Simulation summary

compound, space group, system, method, remark, result, measured
orthorhombic K2SnTe3, Cmce, -, DFT (PBE), -, a-axis length 23.39 Å; lattice parameter b 8.784 Å; c-axis length 8.828 Å; crystal density 4.246 g/cc; average nearest-neighbor distance 3.059 Å; minimum first-shell distance around Sn 2.772 Å, "a = 23.151, b = 8.628, c = 8.654 Å (170 K, diffraction, on the paper's own axes)"
rhombohedral FeBr3, R-3, -, rev-vdW-DF2, not the ground state, net magnetization 1.23 μB per atom, -
trigonal LiAsO2, P3m1, lattice fixed to that of LiSbO2, HSE06@PBE, -, calculated lowest direct band-gap energy E_dir 2.981 eV, -
ScAlO3 perovskite, Pnma, -, DFT (PBEsol), doubtful: the differences between the cells may be largely numerical noise or rounding, m_h* (harmonic average over directions) 1.082 mₑ, -
monoclinic Sn3S2Se4, C2/m, -, PBE+D3(BJ), -, V/N 24.6 Å³/atom, -
trigonal Nb6WC2O5, P3m1, -, revTPSS, -, D(E) averaged from about 0.4 eV below to about 0.4 eV above E_F 0.321 states/eV per atom, -
cubic perovskite BaTiO3, -, -, MACE-MPA-0 (machine-learned potential), -, K_0 172 GPa, bulk modulus = 200 GPa (cubic perovskite)
trigonal Sn2SSe, P3m1, -, DFT (PBEsol), without LO-TO splitting, highest Γ-point phonon frequency 221 cm-1, -
SnO, -, atomically thin sheet, r2SCAN+D3(BJ), -, VBM depth below vacuum 5.70 eV, -
rhombohedral Tl2O3, R-3c, -, HSE03, -, calculated energy gap 0.00 eV, Tl2O3 (Ia-3): band gap = 1.4 eV (degenerate n-type)
hexagonal GeO2, -, -, DFT (PBE), -, crystal density 4.023 g/cc; average nearest-neighbor distance 1.767 Å; a-axis length 5.093 Å; c-axis length 5.768 Å; average distance from the Ge site to its 4 nearest neighbors 1.770 Å, "density = 4.23 g/cm³ (trigonal, C8 type), a = 4.972, c = 5.648 Å (quartz type)"
2H-SnS2, -, -, GW (G0W0@PBE), -, calculated lowest direct band-gap energy E_dir 2.623 eV, "smallest direct gap = 2.88 eV (CdI2 type, single crystal, forbidden direct transitions, optical absorption)"
Ag2InGaS4, I-4, -2.4% uniaxial strain along [001], DFT (PBE), -, a-axis length 5.902 Å; c-axis length 10.80 Å; crystal density 4.664 g/cc; average nearest-neighbor distance 2.402 Å; minimum first-shell distance around Ga 2.314 Å; distance from Ga to its farthest first-shell neighbor 2.314 Å, -
rhombohedral FeF3, -, "(0001) in-plane biaxial strain of +3%, no out-of-plane cell relaxation", DFT (PBE), -, net magnetization 0.00 μB per atom, -
tetragonal CuMnO2, P4/mmm, -, PW91, -, D(E) averaged from about 0.4 eV below to about 0.4 eV above E_F 0.346 states/eV per atom; max. atomic spin moment m_s 3.968 μB, "CuMnO2 (triclinic, magnetically ordered, P-1): ordered moment = 3.05 μB (powder, for Mn, earlier neutron diffraction)"
monoclinic In4Ga2P3As3, Cm, +1% [001] uniaxial strain, PET-OMat-S (machine-learned potential), -, E_strain 0.497 meV/atom; longitudinal stress in uniaxial tension (+) or compression (−) 0.599 GPa, -